Simulation summary

According to DFT-r2SCAN, BeAg2SnTe4 (Ama2, No. 40) has a volume per atom of 30.6 Å^3/atom. According to DFT-r2SCAN, Mg2MoS5 (Cmcm, No. 63) (15 GPa) has a density of electronic states g(E) within roughly 0.4 eV on either side of the Fermi level of 0.348 states/eV per atom. At the DFT-PBEsol level, Cs2NaIrCl6 (Fm-3m, No. 225) shows a volume per atom of 26.5 Å^3/atom. According to DFT-r2SCAN, Zr5TaRu8Ga2 (P2/m, No. 10) (biaxially strained by +1.6% in the (100) plane) has a lattice parameter a of 7.720 Å, a b of 4.572 Å, a lattice parameter c of 7.930 Å, a volumetric mass density of 10.01 g/cm^3, a mean nearest-neighbour distance of 2.694 Å and a shortest Ta nearest-neighbour distance of 2.672 Å. According to DFT-HSE06, AuRhS2 (P2/c, No. 13) has a theoretical E_g of 1.02 eV. At the DFT-HSE06 level, Sn2Te3 (R-3m) shows a density of electronic states g(E) within roughly 0.2 eV on either side of the Fermi level of 0.272 states/eV per atom. According to AM05, Cu2ZnSiSSe3 (P1) (remark: doubtful: it includes the strain energy of another functional's geometry) has a relative energy vs. the Cm ordering with 67% heteroatomic pairs of -3.805 meV per atom. At the DFT-PBEsol level, terbium monotelluride (Fm-3m, No. 225) (biaxially strained by -2% in the (110) plane) (remark: doubtful: the cells may be in different spin or electronic states, so their differences needn't come from the stated change) shows a (110) out-of-plane strain of 1.648 %. As measured, Hf2SSe3 (alloy, P-3m1) has a band gap of 1.35 eV (300 K, optical absorption edge). At the DFT-HSE06 level, Hf2SSe3 (P3m1, No. 156) shows a theoretical minimum direct band gap of 2.032 eV. At the r2SCAN+rVV10 level, SnMoSSe3 (Pm, No. 6) shows an E_f of -0.44 eV/atom. According to r2SCAN+rVV10, WRu3CoSi5 (P4mm, No. 99) (biaxially strained by +1.2% in the (001) plane) has a density of electronic states g(E) within roughly 0.2 eV on either side of the Fermi level of 0.450 states/eV per atom, a strain energy of 4.723 meV per atom and an avg. in-plane stress (+ = tension) of 5.364 GPa. At the PBE0 level, MgZn2Cl6 (C2/m) (-0.75% biaxial strain in the (001) plane) shows a theoretical E_g of 6.69 eV.